First-principles data

In experiments on unstrained BiCuSeO (P4/nmm), the density is 8.9 g/cm³ (298 K, theoretical density from unit cell). In experiments on unstrained BiCuSeO (ZrCuSiAs-type tetragonal, P4/nmm), a = 3.926, c = 8.918 Å (ceramic, 300 K, XRD Rietveld refinement). Within PBE, BiCuSeO (space group P4/nmm) (uniaxial strain ∥ [100]: -0.8%) is found to have a lattice constant c of 9.107 Å, a density ρ of 8.647 g/cm^3, a mean distance to the closest neighbouring atom of 2.431 Å, a minimum distance from Se to its nearest neighbors of 2.521 Å and a first-shell Se bond distance (max.) of 2.528 Å.
Within PBE, BiAlO<sub>3</sub> (space group Pmm2) (under an applied pressure of 12 GPa) is found to have a DOS within ~0.2 eV of E<sub>F</sub> of 0.354 states/eV per atom.
Within PBE, Li4RuIrO6 (space group C2) (+0.8% biaxial strain in the (010) plane) is found to have a net spin moment of 0.25 Bohr magnetons per atom.
KLaHf<sub>2</sub>O<sub>6</sub> (space group Amm2) was studied in SevenNet-0+D3(BJ) (machine-learned potential) (remark: without LO-TO splitting), where its highest optical phonon frequency at Γ equals 766 cm⁻¹.
Hg<sub>3</sub>S<sub>2</sub>Te (space group I-4m2) was studied in PBE, where its ΔH<sub>f</sub> equals -0.13 eV per atom.
ScHO2 (space group R-3m) was studied in MACE-MPA-0+D3(BJ) (machine-learned potential), where its V/N equals 10.0 Å³ per atom.
CuAuRe2O8 (space group I-4) was studied in r2SCAN, where its conduction-band effective mass equals 1.18 m_0.
Within mBJ, LaNbO4 (space group P-4m2) is found to have a hole conductivity effective mass (directional harmonic mean) of 6.589 m_0.
Y<sub>2</sub>Sc<sub>2</sub>GaN<sub>5</sub> (space group C2/m) was studied in PBE, where its ΔH<sub>f</sub> equals -1.61 eV per atom.
Within PBE, Sc5Al3N8 (space group Pm) (-2.4% biaxial strain in the (001) plane, other dimensions held) is found to have a mean distance to the closest neighbouring atom of 2.109 Å, a minimum distance from Al to its nearest neighbors of 2.020 Å and a first-shell Al bond distance (max.) of 2.166 Å.
Experimentally, PtSi (Pnma) has a formation enthalpy of -120 kJ/mol, or -0.62 eV/atom (298.15 K). Within PBEsol, platinum monosilicide (space group P2<sub>1</sub>3) is found to have a ΔH<sub>f</sub> of -0.54 eV per atom.
Within PBEsol, SnSrTi<sub>2</sub>O<sub>6</sub> (space group P4/mmm) is found to have a density ρ of 5.562 g/cm^3, a mean distance to the closest neighbouring atom of 2.111 Å, a lattice parameter along the a axis of 5.516 Å, a lattice constant c of 3.906 Å and an average of the 12 shortest interatomic distances from the Sn site of 2.766 Å.
Within PBE, Al<sub>2</sub>Pb (space group Fm-3m) is found to have a ΔH<sub>f</sub> of 0.48 eV per atom.
Within PBE+U, CuZnGe2O6 (space group R3) (on the lattice of CuZnSn2O6) (remark: doubtful) is found to have a net spin moment of 0.10 Bohr magnetons per atom.
Within r2SCAN, CsCl-type SiRu (space group Pm-3m) (-1.6% biaxial strain in the (001) plane) is found to have a DOS within ~0.2 eV of E<sub>F</sub> of 0.103 states/eV per atom.
Within HSE06, MgInAlO<sub>4</sub> (space group R3m) is found to have a computed direct gap E<sub>g</sub>,dir of 4.257 eV.
Within GW (G0W0@PBE), Al<sub>2</sub>PAs (space group P3m1) is found to have a computed direct gap E<sub>g</sub>,dir of 2.568 eV.
C5SiN8 (space group I-4) was studied in PET-OMat-S (machine-learned potential), where its single-crystal elastic constant C44 equals 170.6 GPa, its Poisson's ratio (Hill) equals 0.226, its empirically estimated Vickers hardness equals 17.67 GPa, its aggregate compressional wave velocity V<sub>P</sub> equals 10.26 km/s, its v<sub>t</sub> (polycrystal) equals 6.108 km/s and its elastic-constant Debye temperature T<sub>D</sub> equals 1025 K.
Within r2SCAN, Ba<sub>3</sub>RhSbO<sub>7</sub> (space group I4mm) (remark: doubtful) is found to have a DOS within ~0.4 eV of E<sub>F</sub> of 0.167 states/eV per atom.
Hg2Zn2S3Se (space group P3m1) was studied in PBEsol, where its B<sub>0</sub> equals 62 GPa.
Within PBE, W<sub>2</sub>MoO<sub>9</sub> (space group Cmmm) (+0.75% shear, axes [100] and [010]) is found to have a computed direct gap E<sub>g</sub>,dir of 0.544 eV.
Experimentally, unstrained RbCd4As3 (R-3m) has a volume of 26.70 Å³/atom (200 K, diffraction). Within PET-OMat-S (machine-learned potential), RbCd<sub>4</sub>As<sub>3</sub> (space group R-3m) ((0001) biaxial strain, ε = +2%) is found to have a V/N of 29.2 Å³ per atom.
Within PBEsol, Sr<sub>2</sub>ZrTiO<sub>6</sub> (space group P4/mmm) is found to have a ΔH<sub>f</sub> of -3.30 eV per atom.
Within r2SCAN, PbCdTe<sub>2</sub> (space group P3m1) is found to have a computed energy band gap of 1.06 eV.